Calculated properties

We ran GGA-PBE on Au2Cu (P-3m1) (+1.5% biaxial strain in the (0001) plane, other dimensions held) (remark: doubtful) and found that its mean in-plane stress, positive in tension is 4.063 GPa. We ran PBE+U on KMnSbO4 (R-3, #148) and found that its volume is 18 Å³/atom. We ran PW91 on Nb3Sn (Pm-3m, #221) ((111)-plane biaxial strain: -0.5%) and found that its density of states within about 0.2 eV of the Fermi level is 1.033 states/eV per atom, its energy relative to the unstrained cell is 0.738 meV/atom and its mean in-plane stress, positive in tension is -1.485 GPa. When YNbCoAu (Amm2, #38) is calculated with DFT-LDA, the density of states within about 0.2 eV of the Fermi level is 0.535 states/eV per atom and the mean Fermi velocity is 3.425 10⁵ m/s. We ran GGA-PBE on dhcp Fe (P63/mmc, #194) (remark: doubtful) and found that its density of states within about 0.2 eV of the Fermi level is 1.648 states/eV per atom and its mean Fermi velocity is 2.652 10⁵ m/s. We ran GGA-PBE on CoPtCu2 (P2/m, #10) and found that its net magnetic moment is 0.5 μB/atom. We ran PBE+D3(BJ) on Al4TeSe2S (P3m1) (+1.6% uniaxial strain along [1-100], other dimensions held) and found that its hole mass (harmonic mean over directions) is 0.313 m_e, its energy relative to the unstrained cell is 1.739 meV/atom and its uniaxial stress, positive in tension is 1.410 GPa. We ran r²SCAN on SnSiC2 (P63mc, #186) and found that its calculated band gap is 1.4 eV. We ran HSE on In2GaN2As (P3m1) and found that its calculated band gap is 0.0 eV. We ran GGA-PBEsol on Fe2Co (R32, #155) ((0001)-plane biaxial strain: -2.25%) and found that its volume is 9 Å³/atom. As measured, Sn2Cu5Te7 (C2) has a = 13.544, b = 6.044, c = 9.577 Å (powder X-ray diffraction, on the paper's own axes). We ran GGA-PBEsol on Sn2Cu5Te7 (C2, #5) and found that its lattice constant a is 13.47 Å, its lattice constant b is 6.019 Å, its lattice constant c is 9.521 Å, its density is 6.291 g/cm³, its mean distance to the nearest neighbour is 2.571 Å and its β of the conventional cell is 98.07 °. We ran GGA-PBEsol on SiGe (Cm) and found that its lattice constant a is 12.99 Å, its lattice constant b is 3.919 Å, its lattice constant c is 5.542 Å, its density is 3.930 g/cm³, its mean distance to the nearest neighbour is 2.377 Å and its β of the conventional cell is 115.2 °. When CoAl3 (P4/mmm, #123) ((001)-plane biaxial strain: +2.4%) is calculated with GGA-PBEsol (remark: without LO-TO splitting), the highest zone-center phonon frequency is 312 cm-1. We ran GGA-PBEsol on hcp Re (P63/mmc) (-0.75% biaxial strain in the (0001) plane) (remark: without LO-TO splitting) and found that its highest zone-center phonon frequency is 120 cm-1. Experimentally, Ag2F (P-3m1) has a = 2.989 Å (anti-CdI2 type) and a density of 8.57 g/cm³. We ran DFT-LDA on Ag2F (P-3m1) and found that its lattice constant a is 2.889 Å, its lattice constant c is 5.685 Å, its density is 9.488 g/cm³ and its mean distance to the nearest neighbour is 2.416 Å. When Ba2HgTeO6 (Fm-3m, #225) is calculated with GGA-PBEsol (remark: doubtful), the Poisson's ratio (Hill average) is 0.372 and the transverse speed of sound in a polycrystal is 2.084 km/s. When HgZnSSe (R3m) is calculated with r²SCAN, the volume is 24 Å³/atom. When VSSe (P3m1) (-0.8% biaxial strain in the (0001) plane) is calculated with DFT-LDA (remark: doubtful), the net magnetic moment is 0.0 μB/atom. In the lab, Pd (Fm-3m) shows a density of 12 g/cm³ (cubic, 293 K) and a = 3.88 Å. We ran GGA-PBE on Pd (Fm-3m) and found that its density is 11.54 g/cm³, its mean distance to the nearest neighbour is 2.788 Å, its lattice constant a is 3.943 Å and its mean distance from the Pd site to its 12 nearest neighbours is 2.788 Å. We ran r2SCAN+rVV10 on LiNbS3 (P4mm, #99) and found that its volume is 25 Å³/atom. When Mo7CrN8 (P3m1) (+1.2% biaxial strain in the (0001) plane) is calculated with GGA-PBEsol, the lattice constant a is 5.721 Å, the lattice constant c is 5.526 Å, the density is 8.861 g/cm³, the mean distance to the nearest neighbour is 2.105 Å, the shortest distance from Cr to its first shell of neighbours is 2.041 Å and the longest distance from Cr to its first shell of neighbours is 2.185 Å. We ran GGA-PBEsol on SnGe (R3m) (+3% biaxial strain in the (0001) plane) and found that its density of states within about 0.2 eV of the Fermi level is 0.182 states/eV per atom and its mean in-plane stress, positive in tension is 2.606 GPa. As measured, Al0.25Ga0.75N (alloy, amorphous) has an optical gap of 4.1 eV (film, from transmission cutoff near 300 nm, UV-visible transmission). When Ga3AlN4 (P3m1, #156) (+1.6% [0001] uniaxial strain, lateral dimensions fixed) is calculated with GW (G0W0@PBEsol), the calculated band gap is 3.4 eV. We ran GGA-PBE on ZrSSe (R3m) (on the lattice of SnSSe) (remark: doubtful: differences from other cells or methods may come from unequal k-meshes, smearings or other settings) and found that its shear modulus (Hill average) is 22.90 GPa, its Young's modulus (Hill average) is 55.43 GPa, its elastic constant C11 is 66.79 GPa, its elastic constant C12 is 16.91 GPa, its elastic constant C13 is 12.65 GPa and its elastic constant C33 is 69.05 GPa. We ran GGA-PBEsol on Co3Cu2 (C2/m, #12) ((100)-plane biaxial strain: +1.6%) and found that its density of states within about 0.2 eV of the Fermi level is 1.030 states/eV per atom, its spin polarisation near the Fermi level is -68.45 %, its largest spin moment on one atom is 1.633 μB, its energy relative to the unstrained cell is 3.236 meV/atom and its mean in-plane stress, positive in tension is 3.321 GPa. We ran SCAN on MgCd2Mn3Te6 (P4/mmm, #123) (at a pressure of 3 GPa) and found that its density of states within about 0.4 eV of the Fermi level is 0.218 states/eV per atom, its spin polarisation near the Fermi level is 37.65 % and its largest spin moment on one atom is 4.422 μB. We ran r²SCAN on W3GeSn5 (Fmm2, #42) (remark: doubtful: it includes the strain energy of another functional's geometry) and found that its formation energy is 0.4 eV/atom. When HfZr2SiO8 (Amm2, #38) is calculated with MACE-MPA-0 (machine-learned potential), the formation energy is -3.2 eV/atom. We ran DFT-LDA on 24R-SiC (uniaxially strained by +1.5% along [0001]) and found that its mean transverse strain is -0.133 %. In the lab, La5Pb3 (P63/mcm) shows a formation enthalpy of -577 kJ/mol (300 K, direct isoperibol calorimetry). We ran RPBE on La5Pb3 (P63/mcm) (remark: doubtful: it includes the strain energy of another functional's geometry) and found that its formation energy is -0.5 eV/atom. We ran HSE06@PBE on Zn2HfSnO6 (R3, #146) ((11-20)-plane biaxial strain: +2.4%) and found that its calculated smallest direct gap is 4.296 eV. We ran GGA-PBEsol on In2AlP2As (P3m1, #156) (remark: without LO-TO splitting) and found that its highest zone-center phonon frequency is 370 cm-1.